First-principles data

Within DFT-PBEsol, tetragonal AgCuZnGeTe₄ (space group I4̄, No. 82) (-0.75% biaxial strain in the (001) plane) is found to have a mean atomic volume of 28.0 Å3/atom.
monoclinic Mg₄NbBiN₆ (space group Cm, No. 8) was studied in PET-OMat-S+D3(BJ) (machine-learned potential), where its GH equals 51.79 GPa, its isotropic Young's modulus in the Voigt–Reuss–Hill (VRH) scheme equals 135.1 GPa, its isotropic Poisson ratio (VRH) equals 0.305, its longitudinal wave velocity of the polycrystalline aggregate equals 6.175 km s⁻¹, its polycrystalline shear wave velocity equals 3.273 km s⁻¹ and its ΘD (elastic) equals 453.7 K.
Within hybrid DFT (HSE06), orthorhombic MgSn₂S₃ (space group Immm, No. 71) is found to have a ΔEf of -0.68 eV per atom.
orthorhombic ReRh₂ (space group Cmcm, No. 63) was studied in optB88-vdW, where its mean atomic volume equals 14.2 Å3/atom.
Within DFT-PBEsol, monoclinic YScIn₂N₄ (space group C2/m, No. 12) is found to have a me* of 0.21 m₀.
Within DFT-PBEsol, tetragonal BaCaSbF (space group P4/nmm, No. 129) (remark: doubtful) is found to have a ⟨ε∞⟩ of 6.639 and a directionally averaged long-wavelength refractive index of 2.577.
Within vdW-DF-cx, HfZrTiSe6 (space group P312) is found to have a density of states within about 0.2 eV of the Fermi energy of 0.185 states/eV per atom.
rhombohedral AgCuAl₄ (space group R3̄m, No. 166) (on the lattice of RuCuAl4) was studied in HSE12, where its calculated band-gap energy equals 0.00 eV.
Within hybrid DFT (HSE06), orthorhombic TaW₂C₂ (space group Immm, No. 71) is found to have a calculated band-gap energy of 0.00 eV.
orthorhombic InGa₆P₇ (space group Imm2, No. 44) (+1.6% biaxial strain in the (001) plane) was studied in MS0, where its calculated lowest direct band-gap energy E_dir equals 1.938 eV.
orthorhombic Ca₃Ag₂Zn (space group Cmmm, No. 65) was studied in LAK, where its density of states within about 0.2 eV of the Fermi energy equals 0.755 states/eV per atom.
Within DFT (r2SCAN), cubic HfFe₅ (space group F4̄3m, No. 216) (at 5 GPa) is found to have a calculated band-gap energy of 0.00 eV.
Within PET-OMAD-S (machine-learned potential), tetragonal hafnium germanate (space group I4₁/amd, No. 141) is found to have a mean atomic volume of 11.5 Å3/atom. In experiments on HfGeO4 (I41/a), the volume is 10.34 Å³/atom (diffraction).
orthorhombic Mg₂Hg₂STe₃ (space group Pmm2, No. 25) was studied in MACE-MPA-0 (machine-learned potential), where its ΔEf equals -0.58 eV per atom.
ZrRhNiGa (space group F-43m) was studied in MACE-MPA-0 (machine-learned potential), where its wavenumber of the lowest-lying optical phonon at the Brillouin zone centre (negative if imaginary) equals 106.9 cm-1.
trigonal Zr₃C₂N (space group P3̄m1, No. 164) was studied in DFT (r2SCAN), where its mean atomic volume equals 12.8 Å3/atom.